Relaxed structures from a DFT study of interstitial Mn in AlAs (F-43m)

They can include metastable forms and reference structures, such as a clean host or a free molecule. Learned potentials proposed many of the starting structures, and made any amorphous part.

A periodic cell (Al27As27Mn, charge -1, net moment 4 μB), relaxed in HSE06 with forces of up to 0.13 eV/Å left:
55
Lattice="-8.5181 0 8.5181 0 8.5181 8.5181 -8.5181 8.5181 0" pbc="T T T"
Al -2.842 0.003 2.842
Al -2.849 5.687 2.846
Al -8.511 11.362 2.862
As -7.091 7.105 4.249
As -4.259 4.26 4.26
As -9.94 9.942 4.251
Al -11.342 5.698 5.688
Al -5.67 5.687 5.675
Al -14.19 8.521 5.678
Al -8.543 8.49 5.654
Al -11.36 11.35 5.681
Al -8.523 14.195 5.697
Al -5.789 11.283 5.794
As -7.087 4.25 7.091
As -9.925 7.083 7.112
As -4.247 7.108 7.092
As -12.786 9.943 7.102
As -9.94 12.78 7.098
As -7.162 9.848 7.166
Al -8.518 0.017 8.517
Al -8.516 5.636 8.525
Al -11.386 8.49 8.498
Al -5.647 8.486 8.548
Al -14.173 11.366 8.53
Al -8.521 11.36 8.521
Al -2.862 11.365 8.505
Al -11.341 14.2 8.515
Al -5.697 14.2 8.52
As -9.951 4.247 9.949
As -12.791 7.106 9.945
As -7.104 7.079 9.94
As -9.879 9.853 9.883
As -4.249 9.944 9.937
As -15.61 9.956 9.945
As -12.735 12.784 9.92
As -7.097 12.781 9.939
As -9.931 15.637 9.931
Al -11.251 11.295 11.255
Al -8.513 14.2 11.34
Al -5.681 5.688 11.357
Al -14.18 8.544 11.375
Al -8.495 8.488 11.391
Al -5.677 11.35 11.358
As -9.916 12.784 12.738
As -9.948 7.104 12.791
As -7.097 9.942 12.789
As -12.779 10.023 12.78
As -15.636 12.775 12.822
Mn -12.778 12.765 12.794
As -12.774 15.674 12.779
Al -11.376 8.544 14.181
Al -8.524 11.365 14.179
As -9.944 9.957 15.608
As -12.821 12.785 15.63
As -15.625 15.636 15.62

A periodic cell (Al27As27Mn, charge -3), relaxed in HSE06:
55
Lattice="-8.5181 0 8.5181 0 8.5181 8.5181 -8.5181 8.5181 0" pbc="T T T"
Al -8.497 11.302 2.837
As -4.241 4.24 4.243
As -7.085 7.098 4.255
As -9.925 9.907 4.259
Al -5.668 5.66 5.674
Al -8.498 8.511 5.713
Al -11.35 11.322 5.688
As -9.968 7.056 7.049
As -7.047 9.994 7.046
As -7.101 4.25 7.103
As -4.254 7.105 7.09
As -12.789 9.892 7.076
As -9.914 12.768 7.083
Al -8.516 5.701 8.523
Al -11.348 8.485 8.493
Al -5.706 8.521 8.507
Al -14.157 11.346 8.509
Al -8.495 11.334 8.5
Al -2.82 11.312 8.511
Al -11.361 14.157 8.503
Al -8.5 17.005 8.506
As -9.915 4.223 9.932
As -12.783 7.078 9.91
As -15.588 9.915 9.917
As -9.927 9.917 9.932
As -4.243 9.908 9.934
As -7.077 12.767 9.914
As -9.91 15.571 9.914
As -7.046 7.061 9.969
As -12.782 12.788 9.959
Al -11.334 5.675 11.339
Al -11.312 17.002 11.327
Al -14.154 8.515 11.361
Al -8.487 8.487 11.355
Al -5.682 11.32 11.352
Al -11.355 11.353 11.356
Al -8.497 14.153 11.36
Al -14.152 14.169 11.51
As -15.722 12.776 12.692
As -12.72 15.725 12.707
As -9.913 7.085 12.788
As -7.072 9.895 12.796
As -12.799 9.987 12.792
As -9.96 12.79 12.783
Mn -14.108 14.125 14.119
Al -11.365 8.524 14.157
Al -8.509 11.348 14.16
Al -14.171 11.562 14.164
Al -16.947 14.177 14.195
Al -11.514 14.167 14.158
Al -14.187 16.898 14.192
As -9.914 9.915 15.595
As -15.649 15.636 15.646
As -12.703 12.752 15.717
Al -14.19 14.172 16.94

A periodic cell (Al27As27Mn, charge -3), relaxed in HSE06 with forces of up to 0.23 eV/Å left:
55
Lattice="-8.5181 0 8.5181 0 8.5181 8.5181 -8.5181 8.5181 0" pbc="T T T"
Al -11.283 8.526 2.785
Al -8.533 11.266 2.804
As -4.245 4.246 4.246
As -7.095 7.094 4.25
As -9.928 9.916 4.265
Al -5.668 5.665 5.673
Al -8.5 8.512 5.698
Al -11.346 11.334 5.68
As -7.093 4.253 7.095
As -9.945 7.07 7.065
As -4.249 7.097 7.098
As -12.779 9.917 7.079
As -7.063 9.975 7.067
As -9.934 12.774 7.091
Al -14.171 5.662 8.52
Al -8.513 5.683 8.518
Al -11.347 8.493 8.493
Al -5.692 8.514 8.507
Al -14.172 11.344 8.504
Al -8.506 11.349 8.506
Al -2.787 11.268 8.544
Al -11.362 14.161 8.524
Al -8.504 17.002 8.51
As -9.915 4.226 9.926
As -12.768 7.103 9.939
As -7.063 7.072 9.949
As -15.593 9.908 9.905
As -9.928 9.923 9.927
As -4.249 9.91 9.934
As -7.088 12.768 9.934
As -9.913 15.589 9.915
As -12.794 12.778 9.953
Al -11.335 5.661 11.336
Al -8.491 8.494 11.349
Al -5.672 11.33 11.346
Al -11.352 11.358 11.348
Al -14.178 8.516 11.363
Al -14.174 14.176 11.439
Al -8.518 14.161 11.359
As -15.763 12.75 12.706
As -12.697 15.742 12.69
As -9.941 7.105 12.769
As -7.078 9.917 12.78
As -12.78 9.96 12.778
As -9.949 12.774 12.787
Mn -14.078 14.116 14.088
Al -8.52 5.667 14.174
Al -11.364 8.52 14.181
Al -8.502 11.344 14.176
Al -14.16 11.444 14.164
Al -11.428 14.173 14.171
Al -14.172 16.973 14.175
As -9.903 9.907 15.594
As -15.627 15.619 15.629
As -12.699 12.747 15.766

A periodic cell (Al27As27Mn, charge +5), relaxed in HSE06 with forces of up to 0.16 eV/Å left:
55
Lattice="-8.5181 0 8.5181 0 8.5181 8.5181 -8.5181 8.5181 0" pbc="T T T"
Al -2.764 2.8 0.038
Al -0.061 0.05 0.059
Al -5.663 5.657 0.108
Al -2.761 0.056 2.759
Al -5.66 2.842 2.839
Al -0.053 2.784 2.769
Al -8.487 5.662 2.837
Al -2.849 5.686 2.846
Al -5.677 8.516 2.837
As -7.089 7.064 4.249
As -4.253 4.231 4.259
As -9.928 9.93 4.285
Al -5.669 0.088 5.669
Al -8.474 2.835 5.655
Al -2.851 2.838 5.681
Al -11.195 5.653 5.673
Al -5.663 5.702 5.669
Al -0.137 5.661 5.668
Al -8.489 8.52 5.666
Al -5.668 11.252 5.675
As -7.074 4.228 7.079
As -9.894 7.091 7.106
As -4.244 7.068 7.096
As -12.754 9.918 7.111
As -7.096 9.901 7.107
As -9.952 12.735 7.116
Al -5.67 2.834 8.496
Al -8.476 5.684 8.491
Al -2.848 5.663 8.509
Al -11.339 8.519 8.511
Al -5.652 8.523 8.505
Al -8.518 11.35 8.518
As -9.923 4.287 9.929
As -12.758 7.088 9.943
As -7.092 7.092 9.916
As -15.585 9.927 9.932
As -9.931 9.901 9.925
As -4.26 9.938 9.92
As -12.754 12.729 9.924
As -7.102 12.73 9.937
As -9.926 15.555 9.932
Al -5.671 5.66 11.233
Al -8.515 8.527 11.338
Al -11.336 11.347 11.34
As -7.093 9.916 12.738
As -9.898 12.724 12.745
As -9.957 7.101 12.753
As -12.763 9.902 12.755
As -15.601 12.774 12.808
As -12.744 15.538 12.79
Al -11.362 8.528 14.194
Mn -14.194 14.226 14.173
As -9.921 9.933 15.575
As -12.776 12.777 15.572
As -15.606 15.541 15.598

A periodic cell (Al27As27Mn, charge -2, net moment 1 μB), relaxed in HSE06 with forces of up to 0.10 eV/Å left:
55
Lattice="-8.5181 0 8.5181 0 8.5181 8.5181 -8.5181 8.5181 0" pbc="T T T"
Al -5.709 5.677 0.06
Al -2.724 0.054 2.73
Al -5.68 8.521 2.841
As -4.242 4.245 4.247
As -9.899 9.953 4.236
As -7.094 7.086 4.252
Al -5.668 5.657 5.672
Al -0.064 5.66 5.708
Al -8.515 8.508 5.674
Al -2.841 8.519 5.678
Al -11.353 11.322 5.67
As -7.093 4.248 7.097
As -9.944 7.073 7.063
As -4.247 7.085 7.098
As -12.78 9.9 7.076
As -7.086 9.924 7.098
As -9.961 12.739 7.121
Al -11.322 2.832 8.496
Al -8.495 5.701 8.509
Al -11.354 8.484 8.494
Al -5.669 8.5 8.527
Al -14.169 11.336 8.493
Al -8.519 11.324 8.527
Al -11.368 14.159 8.534
Al -8.53 17.015 8.518
As -9.925 4.272 9.912
As -12.781 7.106 9.948
As -15.605 9.93 9.907
As -9.923 9.89 9.942
As -4.234 9.959 9.898
As -12.781 12.75 9.944
As -9.911 15.584 9.911
As -7.043 7.062 9.964
As -7.11 12.742 9.961
Al -8.519 2.817 11.306
Al -11.349 5.677 11.35
Al -8.477 8.476 11.37
Al -11.348 11.342 11.351
Al -5.667 11.321 11.362
Al -14.112 14.181 11.428
Al -8.524 14.163 11.366
As -12.625 15.772 12.651
As -9.948 7.1 12.784
As -12.779 9.938 12.777
As -7.055 9.89 12.798
As -15.742 12.743 12.799
As -9.928 12.746 12.776
Mn -14.023 14.172 13.99
Al -11.378 14.195 14.11
Al -8.482 11.331 14.174
Al -14.191 11.355 14.173
Al -14.162 16.924 14.196
As -9.917 9.938 15.599
As -15.661 15.604 15.649
As -12.812 12.79 15.705

A periodic cell (Al27As27Mn, charge +4, net moment 1 μB), relaxed in HSE06 with forces of up to 0.15 eV/Å left:
55
Lattice="-8.5181 0 8.5181 0 8.5181 8.5181 -8.5181 8.5181 0" pbc="T T T"
Al -0.058 0.05 0.037
Al -2.779 2.795 0.041
Al -5.654 5.664 0.12
Al -2.771 0.056 2.744
Al -5.662 2.837 2.848
Al -0.063 2.764 2.751
Al -8.485 5.666 2.854
Al -2.836 5.661 2.857
Al -5.665 8.49 2.856
As -4.253 4.244 4.255
As -7.077 7.072 4.257
As -9.92 9.91 4.285
Al -0.103 5.664 5.639
Al -5.663 0.102 5.656
Al -8.496 2.836 5.68
Al -2.842 2.841 5.654
Al -11.224 5.668 5.674
Al -5.666 5.665 5.674
Al -8.479 8.488 5.671
Al -2.842 8.498 5.676
Al -5.659 11.245 5.671
As -7.082 4.241 7.082
As -9.903 7.096 7.11
As -4.252 7.08 7.08
As -12.738 9.932 7.124
As -7.097 9.91 7.1
As -9.928 12.745 7.115
Al -5.687 2.838 8.498
Al -8.483 5.663 8.498
Al -2.849 5.675 8.482
Al -11.328 8.506 8.528
Al -5.659 8.498 8.487
Al -8.499 11.341 8.516
As -9.926 4.279 9.925
As -7.105 7.113 9.908
As -15.578 9.91 9.939
As -9.926 9.932 9.921
As -4.276 9.931 9.918
As -12.739 12.741 9.919
As -7.099 12.741 9.948
As -9.921 15.561 9.937
As -12.737 7.098 9.955
Al -5.683 5.668 11.214
Al -8.519 8.522 11.334
Al -11.338 11.337 11.35
As -9.938 7.112 12.747
As -7.108 9.931 12.75
As -15.624 12.725 12.744
As -12.749 9.908 12.755
As -9.91 12.737 12.756
As -12.735 15.601 12.761
Mn -14.219 14.21 14.174
As -9.938 9.929 15.586
As -12.764 12.753 15.614
As -15.624 15.603 15.661

A periodic cell (Al27As27Mn, charge +3, net moment 4 μB), relaxed in HSE06:
55
Lattice="-8.5181 0 8.5181 0 8.5181 8.5181 -8.5181 8.5181 0" pbc="T T T"
Al -0.01 2.809 2.813
Al -2.856 5.663 2.835
Al -5.709 8.498 2.812
As -4.272 4.236 4.249
As -7.107 7.069 4.248
As -9.952 9.927 4.252
Al -8.527 8.507 5.628
Al -2.853 2.838 5.667
Al -5.687 5.664 5.663
Al -0.014 5.683 5.693
Al -2.83 8.496 5.689
Al -11.255 5.794 5.785
Al -5.807 11.227 5.789
As -7.105 4.237 7.085
As -4.271 7.067 7.085
As -12.786 9.927 7.085
As -9.951 12.756 7.086
As -9.88 7.146 7.16
As -7.169 9.851 7.152
Al -5.709 2.809 8.508
Al -8.528 5.624 8.51
Al -2.828 5.683 8.504
Al -11.413 8.507 8.511
Al -5.644 8.507 8.508
Al -0.01 8.501 8.51
Al -2.829 11.327 8.512
Al -8.53 11.377 8.509
Al -5.713 14.202 8.514
As -9.951 4.238 9.935
As -12.789 7.068 9.933
As -7.177 7.147 9.86
As -15.632 9.909 9.924
As -9.888 9.85 9.868
As -4.272 9.927 9.934
As -7.109 12.757 9.93
As -9.947 15.602 9.924
As -12.786 12.756 9.952
Al -5.801 5.792 11.236
Al -11.251 11.226 11.23
Al -2.828 8.517 11.328
Al -5.691 11.356 11.349
Al -8.527 14.202 11.325
Al -8.53 8.506 11.392
As -9.952 7.067 12.768
As -12.787 9.934 12.769
As -7.107 9.926 12.767
Mn -12.782 12.743 12.773
As -15.602 12.756 12.771
As -9.973 12.756 12.768
As -12.787 15.59 12.77
Al -5.711 8.517 14.21
Al -8.528 11.327 14.208
As -9.944 9.908 15.614
As -12.788 12.756 15.586
As -15.631 15.602 15.611

A periodic cell (Al27As27Mn, charge +5, net moment 4 μB), relaxed in HSE06 with forces of up to 0.12 eV/Å left:
55
Lattice="-8.5181 0 8.5181 0 8.5181 8.5181 -8.5181 8.5181 0" pbc="T T T"
Al -0.082 0.055 0.047
Al -2.774 2.773 0.043
Al -5.674 5.653 0.096
Al -2.769 0.055 2.735
Al -0.074 2.758 2.741
Al -2.852 5.667 2.838
Al -5.678 8.49 2.841
As -4.26 4.226 4.243
As -7.092 7.051 4.241
As -9.928 9.9 4.27
Al -2.853 2.827 5.647
Al -0.122 5.654 5.649
Al -5.682 0.095 5.653
Al -11.241 5.652 5.663
Al -5.673 5.668 5.66
Al -8.493 8.489 5.658
Al -2.853 8.498 5.664
Al -5.674 11.245 5.661
As -7.091 4.226 7.073
As -9.92 7.078 7.089
As -4.259 7.06 7.075
As -12.75 9.911 7.108
As -7.106 9.89 7.089
As -9.95 12.721 7.103
Al -5.689 2.828 8.483
Al -8.497 5.667 8.482
Al -2.855 5.665 8.481
Al -11.34 8.502 8.514
Al -5.67 8.497 8.482
Al -8.516 11.334 8.504
As -9.936 4.268 9.916
As -12.762 7.079 9.933
As -7.11 7.087 9.903
As -15.586 9.899 9.926
As -9.938 9.908 9.916
As -4.283 9.912 9.91
As -12.754 12.722 9.907
As -7.113 12.721 9.932
As -9.933 15.551 9.923
Al -5.685 5.655 11.215
Al -8.529 8.512 11.325
Al -11.351 11.335 11.338
Al -5.671 11.349 11.351
Al -8.501 14.177 11.352
As -9.952 7.088 12.743
As -12.763 9.89 12.746
As -7.121 9.917 12.735
As -15.643 12.707 12.735
As -9.921 12.722 12.738
As -12.728 15.605 12.725
Al -8.505 11.351 14.183
Mn -14.209 14.214 14.168
As -9.943 9.912 15.57
As -12.75 12.713 15.62
As -15.653 15.605 15.648

A periodic cell (Al27As27Mn, charge +4, net moment 5 μB), relaxed in HSE06:
55
Lattice="-8.5181 0 8.5181 0 8.5181 8.5181 -8.5181 8.5181 0" pbc="T T T"
Al -0.006 2.818 2.815
Al -2.855 5.669 2.838
Al -5.704 8.504 2.816
As -4.272 4.222 4.25
As -7.106 7.061 4.244
As -9.948 9.919 4.25
Al -8.524 8.511 5.628
Al -2.851 2.839 5.67
Al -5.687 5.671 5.661
Al -0.014 5.684 5.696
Al -2.835 8.503 5.685
Al -11.252 5.799 5.785
Al -5.804 11.231 5.79
As -7.107 4.231 7.085
As -4.27 7.059 7.083
As -12.79 9.92 7.088
As -9.951 12.746 7.087
As -9.88 7.147 7.161
As -7.168 9.846 7.15
Al -5.709 2.819 8.511
Al -8.529 5.635 8.509
Al -2.827 5.685 8.502
Al -11.415 8.512 8.515
Al -5.643 8.512 8.504
Al -0.01 8.51 8.51
Al -2.828 11.336 8.509
Al -8.53 11.376 8.51
Al -5.712 14.202 8.516
As -9.949 4.231 9.934
As -12.79 7.059 9.935
As -7.18 7.148 9.857
As -9.89 9.846 9.87
As -15.631 9.901 9.925
As -4.268 9.919 9.93
As -7.109 12.747 9.931
As -9.946 15.595 9.923
As -12.789 12.756 9.952
Al -5.806 5.8 11.234
Al -11.253 11.232 11.229
Al -2.827 8.523 11.328
Al -5.692 11.357 11.348
Al -8.526 14.203 11.323
Al -8.535 8.511 11.393
As -9.952 7.058 12.772
As -12.787 9.933 12.769
As -7.11 9.918 12.77
As -15.601 12.754 12.772
Mn -12.786 12.761 12.771
As -9.974 12.754 12.766
As -12.787 15.585 12.769
Al -5.712 8.522 14.21
Al -8.532 11.337 14.206
As -9.944 9.9 15.611
As -12.785 12.754 15.585
As -15.63 15.594 15.613

A periodic cell (Al27As27Mn, net moment 5 μB), relaxed in HSE06 with forces of up to 0.13 eV/Å left:
55
Lattice="-8.5181 0 8.5181 0 8.5181 8.5181 -8.5181 8.5181 0" pbc="T T T"
Al -0.01 0.008 0.013
Al -5.688 5.69 0.007
Al -2.844 0.013 2.846
Al -5.686 2.849 2.856
Al -0.011 2.841 2.852
Al -8.532 5.688 2.853
Al -2.855 5.689 2.857
Al -5.683 8.527 2.856
As -4.27 4.272 4.273
As -7.108 7.11 4.27
As -9.954 9.955 4.262
Al -5.691 0.013 5.7
Al -2.854 2.848 5.689
Al -5.685 5.689 5.688
Al -0.019 5.692 5.701
Al -8.535 8.528 5.663
Al -2.858 8.531 5.686
Al -11.295 5.779 5.763
Al -5.791 11.271 5.77
As -7.104 4.261 7.103
As -4.268 7.112 7.107
As -12.796 9.957 7.109
As -9.954 12.793 7.108
As -9.892 7.147 7.166
As -7.162 9.883 7.179
Al -8.517 5.642 8.544
Al -2.843 5.695 8.525
Al -11.396 8.528 8.525
Al -14.206 11.361 8.535
Al -8.527 11.387 8.532
Al -2.855 11.367 8.514
Al -5.654 8.514 8.552
As -7.13 7.123 9.934
As -9.88 9.884 9.899
As -12.765 12.781 9.928
As -9.945 15.63 9.948
As -9.96 4.26 9.953
As -12.788 7.109 9.951
As -15.625 9.947 9.954
As -4.259 9.962 9.951
As -7.102 12.798 9.956
Al -5.729 5.733 11.334
Al -11.292 11.272 11.268
Al -8.509 8.514 11.407
As -9.954 7.111 12.794
As -12.789 9.984 12.788
As -7.107 9.961 12.803
As -15.655 12.777 12.814
Mn -12.826 12.817 12.759
As -9.978 12.783 12.777
As -12.773 15.659 12.802
Al -8.543 11.368 14.206
As -9.952 9.946 15.624
As -12.8 12.785 15.598
As -15.63 15.63 15.631

A periodic cell (Al27As27Mn, charge +2, net moment 5 μB), relaxed in DD-RSH-CAM with forces of up to 0.15 eV/Å left:
55
Lattice="-8.5181 0 8.5181 0 8.5181 8.5181 -8.5181 8.5181 0" pbc="T T T"
Al -0.008 2.813 2.816
Al -5.699 8.502 2.808
As -4.316 4.187 4.188
As -7.127 7.096 4.215
As -9.933 9.9 4.221
Mn -2.846 5.648 5.663
Al -5.799 5.657 5.65
Al -8.544 8.476 5.661
Al -11.364 11.223 5.659
As -7.106 9.907 7.05
As -7.119 4.222 7.09
As -9.951 7.065 7.07
As -4.308 7.117 7.12
As -12.8 9.901 7.092
As -9.893 12.7 7.132
Al -5.691 2.81 8.499
Al -8.541 5.652 8.484
Al -11.362 8.474 8.478
Al -8.518 17.018 8.505
Al -5.75 8.552 8.566
Al -8.454 11.252 8.572
Al -11.358 14.171 8.612
As -9.936 4.221 9.904
As -7.106 7.042 9.918
As -12.809 7.098 9.897
As -15.628 9.925 9.916
As -9.976 9.905 9.918
As -4.236 9.909 9.919
As -12.799 12.736 9.93
As -7.105 12.78 9.918
As -9.923 15.612 9.935
Al -11.374 5.658 11.223
Al -8.46 8.551 11.273
Al -11.36 11.343 11.348
Al -5.756 11.256 11.269
Al -14.189 14.169 11.351
Al -8.541 14.161 11.352
Al -11.37 16.989 11.356
As -9.907 7.117 12.716
As -12.807 9.932 12.732
As -15.612 12.739 12.742
As -7.105 9.907 12.788
As -9.949 12.753 12.762
As -12.781 15.581 12.765
Al -11.368 8.611 14.175
Al -14.195 11.342 14.179
Al -8.537 11.342 14.174
Al -16.933 14.171 14.182
Al -11.365 14.162 14.177
Al -14.188 16.991 14.175
As -9.927 9.93 15.617
As -12.785 12.754 15.591
As -15.609 15.61 15.618
Al -11.371 11.344 17.003
Al -14.191 14.163 17.001

A periodic cell (Al27As27Mn, net moment 3 μB), relaxed in DD-RSH-CAM:
55
Lattice="-8.5181 0 8.5181 0 8.5181 8.5181 -8.5181 8.5181 0" pbc="T T T"
Al -2.877 0.06 2.864
Al -5.717 2.894 2.859
As -7.155 7.138 4.247
As -4.278 4.307 4.261
As -9.986 10.015 4.265
Al -5.708 0.051 5.692
Al -8.54 2.893 5.683
Al -2.878 2.894 5.702
Al -5.712 5.637 5.692
Al -11.404 5.73 5.694
Al -8.636 8.609 5.717
Mn -5.709 8.639 5.691
Al -5.704 11.38 5.694
As -7.143 4.306 7.125
As -9.981 7.137 7.117
As -4.266 7.136 7.136
As -12.807 9.993 7.116
As -9.973 12.848 7.1
As -7.223 10.047 7.203
Al -8.541 0.062 8.52
Al -11.398 2.891 8.524
Al -5.701 2.895 8.527
Al -14.22 5.727 8.512
Al -8.556 5.731 8.542
Al -11.39 8.561 8.531
Al -5.735 8.605 8.619
Al -8.619 11.462 8.6
Al -11.348 14.213 8.573
As -12.804 7.139 9.94
As -15.658 10.014 9.931
As -9.965 9.978 9.948
As -12.818 12.847 9.95
As -9.968 4.309 9.954
As -7.134 7.137 9.966
As -4.283 10.009 9.969
As -7.117 12.846 9.953
As -9.967 15.7 9.951
Al -14.204 8.614 11.286
Al -11.312 11.461 11.3
Al -8.586 14.212 11.331
Al -8.536 2.893 11.383
Al -11.381 5.733 11.365
Al -5.715 5.725 11.392
Al -8.548 8.561 11.374
As -12.718 10.054 12.691
As -9.957 7.14 12.787
As -7.128 9.992 12.787
As -15.637 12.821 12.807
As -9.961 12.847 12.8
As -12.809 15.674 12.788
Al -8.53 5.73 14.207
Al -11.305 8.613 14.183
As -9.954 10.015 15.635
As -12.811 12.824 15.618
As -15.646 15.675 15.631

A periodic cell (Al27As27Mn, charge +3, net moment 2 μB), relaxed in DD-RSH-CAM:
55
Lattice="-8.5181 0 8.5181 0 8.5181 8.5181 -8.5181 8.5181 0" pbc="T T T"
Al -5.696 8.501 2.81
Al -8.521 11.329 2.816
As -4.289 4.201 4.217
As -7.128 7.087 4.218
As -9.929 9.891 4.223
Mn -2.856 5.679 5.65
Al -5.809 5.657 5.661
Al -8.541 8.483 5.665
Al -11.363 11.227 5.661
As -7.123 4.208 7.098
As -9.951 7.058 7.073
As -4.306 7.096 7.113
As -12.799 9.892 7.095
As -7.11 9.908 7.056
As -9.916 12.71 7.109
Al -8.536 5.661 8.488
Al -11.358 8.483 8.482
Al -14.21 11.328 8.505
Al -8.519 17.015 8.504
Al -5.746 8.555 8.557
Al -8.471 11.283 8.554
Al -11.365 14.177 8.607
As -9.926 4.208 9.899
As -7.104 7.046 9.92
As -12.806 7.088 9.896
As -15.628 9.907 9.916
As -9.969 9.909 9.914
As -4.245 9.907 9.923
As -12.8 12.729 9.93
As -7.105 12.772 9.918
As -9.929 15.604 9.937
Al -11.364 5.657 11.214
Al -8.468 8.555 11.278
Al -11.363 11.345 11.348
Al -5.74 11.286 11.284
Al -14.192 14.176 11.349
Al -8.542 14.166 11.352
Al -11.371 17 11.354
As -9.912 7.096 12.718
As -12.805 9.92 12.736
As -15.612 12.731 12.741
As -7.101 9.907 12.779
As -9.95 12.743 12.762
As -12.781 15.576 12.763
Al -11.365 8.61 14.179
Al -14.196 11.345 14.178
Al -8.536 11.344 14.173
Al -16.938 14.176 14.177
Al -11.366 14.168 14.177
Al -14.188 17.001 14.173
As -9.925 9.922 15.617
As -12.782 12.743 15.591
As -15.606 15.603 15.612
Al -11.37 11.344 17.005
Al -14.191 14.167 17

A periodic cell (Al27As27Mn, charge -1, net moment 4 μB), relaxed in DD-RSH-CAM:
55
Lattice="-8.5181 0 8.5181 0 8.5181 8.5181 -8.5181 8.5181 0" pbc="T T T"
Al -2.846 5.684 2.844
Al -11.352 8.519 2.841
Al -8.518 11.358 2.861
As -4.26 4.265 4.261
As -7.099 7.104 4.252
As -9.937 9.942 4.253
Al -8.54 8.494 5.649
Al -5.674 5.686 5.675
Al -11.3 5.761 5.73
Al -14.192 8.519 5.684
Al -11.36 11.349 5.678
Al -8.524 14.19 5.691
Al -5.806 11.235 5.818
As -7.094 4.257 7.095
As -9.904 7.112 7.134
As -4.257 7.108 7.097
As -12.784 9.944 7.104
As -9.942 12.779 7.095
As -7.178 9.845 7.181
Al -8.519 0.014 8.516
Al -8.515 5.634 8.525
Al -11.389 8.496 8.502
Al -5.645 8.491 8.546
Al -14.175 11.362 8.525
Al -8.521 11.369 8.52
Al -2.86 11.361 8.511
Al -11.347 14.196 8.512
Al -5.693 14.195 8.522
As -9.945 4.255 9.942
As -12.785 7.105 9.94
As -7.118 7.097 9.926
As -9.862 9.851 9.867
As -4.25 9.942 9.937
As -15.61 9.955 9.947
As -12.739 12.78 9.923
As -7.097 12.78 9.941
As -9.93 15.633 9.927
Al -11.23 11.244 11.234
Al -5.713 5.738 11.324
Al -8.517 14.196 11.342
Al -14.186 8.528 11.369
Al -8.497 8.492 11.393
Al -5.676 11.349 11.359
As -9.926 12.784 12.737
As -9.941 7.105 12.784
As -7.1 9.941 12.788
As -12.778 10.004 12.78
As -15.634 12.767 12.818
Mn -12.775 12.774 12.797
As -12.772 15.683 12.778
Al -11.371 8.529 14.189
Al -8.524 11.362 14.18
As -9.948 9.958 15.605
As -12.817 12.786 15.627
As -15.626 15.63 15.622

A periodic cell (Al27As27Mn, charge -3), relaxed in DD-RSH-CAM with forces of up to 0.17 eV/Å left:
55
Lattice="-8.5181 0 8.5181 0 8.5181 8.5181 -8.5181 8.5181 0" pbc="T T T"
Al -2.767 2.768 0.005
Al -11.248 8.536 2.791
Al -8.536 11.274 2.797
As -4.246 4.246 4.241
As -7.086 7.091 4.254
As -9.915 9.938 4.277
Al -11.311 5.674 5.688
Al -5.665 5.655 5.669
Al -0.061 5.671 5.656
Al -8.499 8.513 5.683
Al -11.37 11.327 5.689
Al -5.684 11.337 5.665
As -7.09 4.253 7.096
As -9.912 7.1 7.108
As -4.253 7.093 7.094
As -12.802 9.907 7.091
As -7.094 9.94 7.11
As -9.954 12.76 7.097
Al -8.486 5.684 8.529
Al -11.361 8.495 8.501
Al -5.671 8.508 8.524
Al -0.035 8.492 8.525
Al -8.523 11.343 8.516
Al -14.16 11.363 8.511
Al -11.369 14.156 8.518
As -9.92 4.26 9.93
As -12.8 7.078 9.899
As -15.588 9.913 9.898
As -9.932 9.918 9.944
As -4.242 9.929 9.941
As -7.073 12.786 9.884
As -9.918 15.574 9.925
As -7.036 7.066 9.965
As -12.798 12.796 9.982
Al -11.361 5.682 11.335
Al -5.688 11.347 11.341
Al -14.178 8.502 11.354
Al -8.477 8.485 11.357
Al -11.347 11.367 11.357
Al -8.492 14.157 11.352
Al -14.169 14.204 11.5
As -9.949 7.107 12.744
As -15.709 12.72 12.748
As -12.637 15.705 12.746
As -12.766 9.948 12.76
As -7.063 9.921 12.766
As -9.919 12.774 12.774
Mn -14.133 14.155 14.113
Al -11.355 8.508 14.18
Al -8.487 11.347 14.168
Al -14.184 16.953 14.169
As -9.908 9.924 15.576
As -15.701 15.646 15.583
As -12.729 12.714 15.658
Al -14.2 14.205 16.932

A periodic cell (Al27As27Mn, charge -3, net moment 4 μB), relaxed in DD-RSH-CAM with forces of up to 0.16 eV/Å left:
55
Lattice="-8.5181 0 8.5181 0 8.5181 8.5181 -8.5181 8.5181 0" pbc="T T T"
Al -2.761 2.746 0.044
Al -5.686 5.684 0.039
Al -0.077 0.037 0.077
Al -2.723 0.056 2.732
Al -0.057 2.73 2.763
Al -5.673 8.503 2.837
As -4.242 4.251 4.24
As -7.09 7.087 4.256
As -9.929 9.929 4.279
Al -8.483 2.827 5.662
Al -11.296 5.682 5.661
Al -5.663 5.651 5.673
Al -0.035 5.67 5.668
Al -8.497 8.505 5.682
Al -2.843 8.504 5.662
Al -11.366 11.34 5.682
Al -5.675 11.279 5.663
As -7.09 4.254 7.1
As -9.913 7.095 7.098
As -4.245 7.09 7.09
As -12.776 9.921 7.084
As -7.092 9.928 7.106
As -9.925 12.757 7.087
Al -8.489 5.676 8.519
Al -11.359 8.494 8.498
Al -5.665 8.503 8.513
Al -14.17 11.345 8.499
Al -8.511 11.34 8.52
Al -11.354 14.153 8.504
As -9.927 4.276 9.925
As -12.774 7.102 9.933
As -7.068 7.091 9.934
As -15.586 9.928 9.917
As -9.925 9.912 9.937
As -4.266 9.941 9.929
As -12.767 12.764 9.928
As -7.089 12.761 9.932
As -9.925 15.568 9.927
Al -11.357 5.674 11.345
Al -11.347 11.351 11.347
Al -14.16 14.188 11.336
Al -8.482 8.488 11.363
Al -5.679 11.338 11.361
Al -8.5 14.156 11.358
As -15.683 12.711 12.708
As -12.665 15.701 12.685
As -9.94 7.096 12.763
As -12.766 9.931 12.754
As -7.076 9.92 12.782
As -9.924 12.758 12.773
Mn -14.166 14.2 14.149
Al -14.179 16.998 14.189
As -9.921 9.93 15.571
As -12.722 12.731 15.659
As -15.686 15.67 15.672
